## Mg3ZnSn2O8 (R-3m)
r2SCAN+D3(BJ)-ATM results
shear modulus (Hill average): 67.58 GPa
Young's modulus (Hill average): 178.4 GPa
highest zone-centre vibration of the computed cell: 726.2 cm⁻¹
energy of mixing from Zn2SnO4 and Mg2SnO4 in the Fd-3m structure: -0.743 meV/atom
Poisson's ratio (Hill average): 0.320
longitudinal speed of sound in a polycrystal: 6.928 km/s

## m-Li₂ZrO₃
r2SCAN results
theoretical band gap: 4.46 eV
experimental value: smallest direct gap = 5.5 eV (powder, UV-vis diffuse reflectance)